PET-OMat-S+D3(BJ) (machine-learned potential) gives Si6GeSn5 [P3m1] an average volume per atom of 26 Å³ per atom.
mBJ predicts that InAlO3 [R-3c] has a calculated energy band gap of 3.9 eV.
SevenNet-l3i5 (machine-learned potential) gives ordered ZnS₀.₅Se₀.₅ [P-4m2, No. 115] (uniaxial [100] strain of -1.5%) an E_strain of 1.126 meV atom⁻¹ and a tension-positive uniaxial stress of -1.099 GPa.
DFT (PBE) predicts that SnGe [F-43m] has an average volume per atom of 30 Å³ per atom.
PW91 gives a freestanding sheet of FeMnTe₂ (uniaxial strain of +2% in the sheet plane, transverse to the shortest primitive vector, no Poisson relaxation) a near-Fermi-level density of states (DOS, window half-width ≈ 0.2 eV) of 0.638 states/eV per atom, a spin polarization ratio near the Fermi energy of 53.00 % and a largest local magnetic moment (spin contribution) of 2.114 μ_B.
DFT (PBE) predicts that ordered Hf₀.₈Zr₀.₂N [R-3m, No. 166] ((0001) in-plane biaxial strain of -0.5%) has a calculated energy band gap of 0.0 eV.
DFT (PBEsol) predicts that Al4Sb3P [P-43m] (+3% uniaxial strain along [111]) has a lowest q = 0 optical phonon frequency ν_opt (minus sign if imaginary) of 67.20 cm-1.
DFT (PBE) gives a freestanding sheet of Sb₂S₃ (under an in-plane biaxial strain of +2.4%) a valence band maximum below the vacuum level of 5.8 eV.
DFT (PBE) predicts that Ni₃Co₅Fe₈ [P2/m, No. 10] has a near-Fermi-level density of states (DOS, window half-width ≈ 0.4 eV) of 0.967 states/eV per atom, a spin polarization ratio near the Fermi energy of -67.11 % and a largest local magnetic moment (spin contribution) of 2.749 μ_B.
PBE+D3(BJ) predicts that HfF₂I₂ [Cmmm, No. 65] (at a pressure of 0.5 GPa) (remark: without LO-TO splitting) has a highest-frequency Γ mode without LO–TO splitting of 441 cm-1.
DFT-LDA predicts that WNb6 [Fmmm] (+2.4% uniaxial strain along [100]) has a near-Fermi-level density of states (DOS, window half-width ≈ 0.2 eV) of 1.158 states/eV per atom.
DFT (PBEsol) gives Zn4S3Te [P3m1] an enthalpy of formation of -0.6 eV per atom.
DFT (PBE) predicts that raspite-type WPbO₄ has a reciprocal of the direction-averaged inverse hole effective mass of 0.772 m₀.
DFT (PBE) gives ordered TiGe₀.₅Si₁.₅ [P2/c, No. 13] (+3% (001) biaxial strain, out-of-plane dimension fixed) a near-Fermi-level density of states (DOS, window half-width ≈ 0.4 eV) of 0.383 states/eV per atom.
GFN1-xTB (tight binding) gives ordered WSe₁.₂₅S₀.₇₅ [Cm, No. 8] ((100) in-plane biaxial strain of -1.2%) an average volume per atom of 18 Å³ per atom.
DFT (PBE) predicts that ordered Zn₀.₅Hg₀.₅Se₀.₅Te₀.₅ [R3m, No. 160] (-4.5% (10-10) biaxial strain, out-of-plane dimension fixed) has an E_strain of 40.39 meV atom⁻¹ and an average in-plane stress (tensile positive) of -5.047 GPa.
rVV10 predicts that SnVTe₄ [P2/m, No. 10] (+0.75% shear, axes [100] and [010]) has a near-Fermi-level density of states (DOS, window half-width ≈ 0.4 eV) of 0.740 states/eV per atom, a largest local magnetic moment (spin contribution) of 1.210 μ_B, an E_strain of 0.042 meV atom⁻¹ and a shear stress component of 0.059 GPa.
DFT (PBEsol) predicts that TaCu₃Se₃S [R3m, No. 160] ((11-20) in-plane biaxial strain of +1.5%) has an E_strain of 2.113 meV atom⁻¹ and an average in-plane stress (tensile positive) of 1.154 GPa.
MACE-MPA-0 (machine-learned potential) predicts that NaLaTi2O6 [P4/mmm] has a polycrystalline shear modulus in the Voigt-Reuss-Hill approximation of 95.52 GPa, a polycrystalline Young's modulus (Hill) of 245.3 GPa, a single-crystal elastic constant C11 of 330.7 GPa, a single-crystal elastic constant C12 of 100.6 GPa, a single-crystal elastic constant C13 of 130.3 GPa and a single-crystal elastic constant C33 of 319.3 GPa.
PW91 gives AlWTi [Fmm2, No. 42] (uniaxial [010] strain of -0.8%) a near-Fermi-level density of states (DOS, window half-width ≈ 0.2 eV) of 0.842 states/eV per atom, an E_strain of 0.801 meV atom⁻¹ and a tension-positive uniaxial stress of -1.812 GPa.
DFT (PBEsol) gives ordered Ga₀.₅Al₀.₅As₀.₅Sb₀.₅ [Pmm2, No. 25] a lowest q = 0 optical phonon frequency ν_opt (minus sign if imaginary) of 62.79 cm-1.
MACE-MPA-0 (machine-learned potential) predicts that Mo₃ZnLa₂O₁₀ [I-4m2, No. 119] (remark: without LO-TO splitting) has a highest-frequency Γ mode without LO–TO splitting of 620 cm-1.
DFT-LDA predicts that MoSeTe [P6₃mc, No. 186] has a reciprocal of the direction-averaged inverse hole effective mass of 1.169 m₀.
DFT (PBEsol) gives ordered CdS₀.₁₂₅Se₀.₈₇₅ [Pm, No. 6] (+2.25% shear, axes [100] and [001]) a ⟨d_NN⟩ of 2.609 angstrom, a shortest Se nearest-neighbour distance of 2.627 angstrom and a longest Se bond length in the first coordination shell of 2.653 angstrom.
DFT (PBEsol) predicts that alpha-Si3N4 [P31c] (-2.25% biaxial strain in the (0001) plane, other dimensions held) has a calculated energy band gap of 4.8 eV. Measurements on unstrained Si3N4 (P31c) find an optical gap of 5.6 eV (powder, diffuse reflectance edge).
r2SCAN meta-GGA gives Te3MoO12 [P4/m] an enthalpy of formation of -1.1 eV per atom.
PET-OMat-S (machine-learned potential) gives AlPtTa₆ [P-4m2, No. 115] a single-crystal elastic constant C44 of 55.99 GPa.
r2SCAN meta-GGA gives IrPd3Si4 [P4mm] an enthalpy of formation of -0.5 eV per atom.
r2SCAN meta-GGA gives TaYO₄ [P-4m2, No. 115] an enthalpy of formation of -3.3 eV per atom. Experiment gives TaYO4 (M' monoclinic, P2/c) a formation enthalpy of -2067 kJ/mol (powder, 298 K, oxide melt solution calorimetry with literature oxide enthalpies).
r2SCAN meta-GGA gives ScInAl2N4 [P3m1] (-3% biaxial strain in the (10-10) plane) (remark: without LO-TO splitting) a highest-frequency Γ mode without LO–TO splitting of 805 cm-1.
rSCAN predicts that cubic Laves phase Al₂Lu has a near-Fermi-level density of states (DOS, window half-width ≈ 0.2 eV) of 0.555 states/eV per atom.
DFT (PBE) predicts that ordered PbZr₀.₅Ti₀.₅O₃ [P4mm, No. 99] ((001) in-plane biaxial strain of -1.5%) has an E_strain of 1.962 meV atom⁻¹ and an average in-plane stress (tensile positive) of -1.346 GPa.